Computed values

Task: estimate the r²SCAN result for a (110)-oriented zinc-blende GaP surface (F4̄3m) (thickness t = 15.4 Å).
Answer: ionization potential 5.58 eV
Measurements on it find an ionisation energy of 6.01 eV ((110) face).

Task: estimate the PBE result for a (112̄0)-oriented LaYO₃ surface (P3̄m1) (thickness t = 3.8 Å).
Answer: ionization potential 4.22 eV

Q: What does PBEsol+SOC give for a (112̄0)-oriented SnCSi₆ surface (R3m) (thickness t = 3.7 Å)?
A: The ionization potential is 4.74 eV.

Q: What does HSE06@PBE give for a (100)-oriented HfSiO₄ surface (I4̄m2) (thickness t = 3.7 Å)?
A: The ionization potential is 8.64 eV.

Q: What does r²SCAN give for a (110)-oriented H₄NBr surface (P4̄3m) (thickness t = 8.4 Å)?
A: The ionization potential is 5.79 eV.

Task: estimate the LDA result for an isolated sheet of gamma-GaSe (thickness of 2 layers).
Answer: ionization potential 5.63 eV
In experiments on GaSe (phase not stated), the ionisation energy is 5.4 eV.

Q: What does PBE give for the (001) surface plane of periclase (MgO) (thickness t = 8.5 Å)?
A: The ionization potential is 5.24 eV.
When MgO (Fm-3m) is measured, the ionisation energy is 9.1 eV (UPS).

Task: estimate the LDA result for a (110)-oriented Na₄H₃F surface (P4/mmm) (thickness t = 4.8 Å).
Answer: ionization potential 4.54 eV

Task: estimate the HSE06 result for a (110)-oriented chalcopyrite CuAlS₂ surface (I4̄2d) (thickness t = 9.4 Å).
Answer: ionization potential 6.43 eV

Task: estimate the rev-vdW-DF2 result for a sheet of BP (P-6m2) (4 layers) (remark: doubtful).
Answer: ionization potential 5.34 eV

Q: What does PBEsol give for a (112̄0)-oriented ordered Ga₀.₄Al₀.₆As surface (R3m) (thickness t = 4.1 Å)?
A: The ionization potential is 5.40 eV.

Task: estimate the PBE result for a (110)-oriented chalcopyrite-type ZnSiP₂ surface (thickness t = 9.6 Å).
Answer: ionization potential 5.58 eV

Task: estimate the HSE06 result for an isolated sheet of SnZnSe₂ (R3m) (number of layers: 1) (remark: doubtful).
Answer: ionization potential 6.73 eV

Task: estimate the PBE+D3(BJ) result for a (112̄0)-oriented LaAgO₂ surface (R3̄m) (thickness t = 5.7 Å).
Answer: ionization potential 3.81 eV

Task: estimate the PBEsol result for a (001)-oriented Al₄GeO₈ surface (C2/m) (thickness t = 7.6 Å).
Answer: ionization potential 6.66 eV

Q: What does PBE give for the (0001) surface of alpha-quartz SiO2 (P3221) (5.5 Å film)?
A: The ionization potential is 8.25 eV.
Experiment gives SiO2 (amorphous) an ionisation energy of 9.4 eV.

Q: What does PBE+D3 give for a (112̄0)-oriented ordered Cd₀.₅Hg₀.₅S₀.₅Se₀.₅ surface (R3m) (thickness t = 8.5 Å)?
A: The ionization potential is 5.76 eV.

Task: estimate the RPBE result for a (112̄0)-oriented InAl₂P₂As surface (P3m1) (thickness t = 8.0 Å).
Answer: ionization potential 5.38 eV

Q: What does r²SCAN give for a (110) slab of AlN (roughly 9 angstroms thick)?
A: The ionization potential is 4.71 eV.

Q: What does PBE0@PBE give for a (110)-oriented BN surface (F4̄3m) (thickness t = 5.1 Å)?
A: The ionization potential is 7.80 eV.

Task: estimate the r2SCAN+rVV10 result for an isolated sheet of Bi₂Te₃ (R3̄m) (number of layers: 1).
Answer: ionization potential 5.63 eV
Measurements on Bi2Te3 (R-3m) find an ionisation energy of 5.3 eV (photoemission threshold).

Task: estimate the WC result for an isolated sheet of ordered Cd₀.₂₅Hg₀.₂₅Zn₀.₅Cl₂.
Answer: ionization potential 7.58 eV

Q: What does PBE0@PBE give for a (010)-oriented GeSi₂N₄ surface (P2₁/m) (thickness t = 7.4 Å)?
A: The ionization potential is 7.11 eV.

Q: What does HSE06@PBE give for a (101̄0)-oriented 6H-ZnS surface (thickness t = 7.7 Å)?
A: The ionization potential is 5.84 eV.
Experiment gives ZnS (phase not stated) an ionisation energy of 7.5 eV (photothreshold).